Computed values

| Formula | Symmetry | System | Method | Remark | Result | lab value |
|---|---|---|---|---|---|---|
| La2K2SiC3O12 | Pm, monoclinic | (001) biaxial strain, ε = +0.75% | PET-OMat-S (machine-learned potential) | - | mean atomic volume 14.8 Å3/atom | - |
| rutile (titanium dioxide) | - | ε = +2% along [001], all other strain components zero | GGA-PBEsol | - | computed minimum direct energy gap 1.779 eV | unstrained TiO2 (rutile, P42/mnm): smallest direct gap = 3.2 eV |
| scheelite hafnium germanate | - | uniaxially strained by -1% along [100] | GGA-PBE | - | strain energy 1.092 meV/atom; uniaxial stress (+ tensile, − compressive) -3.101 GPa | - |
| Cd5PbS3Se3 | Cm, monoclinic | - | optB88-vdW | - | computed electronic band gap 0.77 eV | - |
| WGeSi | Cm, monoclinic | uniaxially strained by +3% along [010] | MACE-MPA-0 (machine-learned potential) | - | mean atomic volume 14.7 Å3/atom | - |
| purple plague (AuAl2) | - | - | r²SCAN+D3(BJ) | - | c44 58.62 GPa; VRH Poisson's ratio 0.334; aggregate compressional wave velocity V_P 4.878 km s⁻¹; polycrystalline shear wave velocity 2.434 km s⁻¹; Θ_D (elastic) 311.4 K | Debye temperature = 192 K (from 197Au recoil-free fraction, Mössbauer recoil-free fraction) |
| hafnium tin oxide HfSnO4 | R-3m, rhombohedral | - | MACE-MPA-0 (machine-learned potential) | - | mean atomic volume 11.0 Å3/atom | - |
| hafnium zirconium oxide HfZr4O10 | R-3m, rhombohedral | at 6 GPa | GGA-PBE | - | volumetric change -2.358 % | - |
| lutetium indium gallium oxide Lu2InGaO6 | P-3m1, trigonal | - | WC | - | hole conductivity effective mass (directional harmonic mean) 0.560 m_0 | - |
| Bi4PO4I | C2/m, monoclinic | - | SevenNet-l3i5 (machine-learned potential) | - | incompressibility 47 GPa | - |
| anatase-type zirconia | - | (001) in-plane biaxial strain of +3%, no out-of-plane cell relaxation | GGA-PBEsol | - | computed electronic band gap 3.61 eV | ZrO2 (phase not stated): band gap = 5.8 eV (gate oxide) |
| cobalt indium tin sulfide Co3InSnS2 | R-3m, rhombohedral | shear strain of +1.5% between the [11-20] and [0001] directions | GGA-PBEsol | - | strain energy 0.666 meV/atom; shear stress τ 0.923 GPa | - |
| indium gallium nitride InGa2N3 | Imm2, orthorhombic | - | GGA-PBEsol | - | heat of formation -0.36 eV/atom | - |
| indium gallium cadmium oxide InGaCdO4 | R3m, rhombohedral | shear strain of +2.25% between the [1-100] and [11-20] directions | GGA-PBE | - | strain energy 0.849 meV/atom; shear stress τ 0.913 GPa | - |
| sodium palladium carbide Na2PdC2 | P-3m1, trigonal | (0001) biaxial strain, ε = +2.4% | DFT-LDA | doubtful | orientationally averaged electronic relative permittivity ε_r,∞ 8.142; directionally averaged long-wavelength refractive index 2.853 | - |
| tantalum chromium nitride TaCrN2 | Pmm2, orthorhombic | - | GGA-PBE | doubtful | net magnetic moment μ 0.06 μB per atom | - |
| rhombohedral bismuth ferrite | - | (0001) biaxial strain, ε = +1.5% | GGA-PBEsol | - | mean atomic volume 12.3 Å3/atom | unstrained BiFeO3 (R3c): volume = 12.46 Å³/atom (298 K, diffraction) |
| ScGaAl2P4 | P4/mmm | +3% biaxial strain in the (001) plane | GFN1-xTB (tight binding) | - | strain energy 16.89 meV/atom; average in-plane stress (tensile positive) 4.962 GPa | - |
| Ge3Si2 | R-3m | -2.4% biaxial strain in the (0001) plane | Tersoff (force field) | - | strain energy 15.93 meV/atom; average in-plane stress (tensile positive) -5.088 GPa | - |
| Mn2STe | P2_1/m, monoclinic | - | GGA-PBE | - | heat of formation -0.28 eV/atom | - |
| PtPd2NiGe2 | P-4m2 | - | GGA-PBEsol | - | heat of formation -0.50 eV/atom | - |
| NaSbTe2 | R-3m | +1.2% uniaxial strain along [0001] | GGA-PBEsol | - | length of lattice vector a 4.344 angstrom; lattice parameter c 22.80 angstrom; mass density 5.346 g/cm^3; average nearest-neighbor distance 3.104 angstrom; shortest Sb nearest-neighbour distance 3.059 angstrom; maximum distance from Sb to its first-shell neighbors 3.059 angstrom | unstrained NaSbTe2 (cubic, Fm-3m): density = 5.24 g/cm³ (calculated from lattice parameters; quenched, metastable) |
| aluminum gallium arsenide Al2GaAs3 | I-4m2, tetragonal | (110) biaxial strain, ε = +1% | SCAN | - | m_e* 0.11 m_0 | - |
| rhenium manganese indium carbide Re3Mn3In2C2 | P-4m2, tetragonal | - | PET-OMat-S (machine-learned potential) | not the ground state; without LO-TO splitting | ω_max(Γ) 681 cm^-1 | - |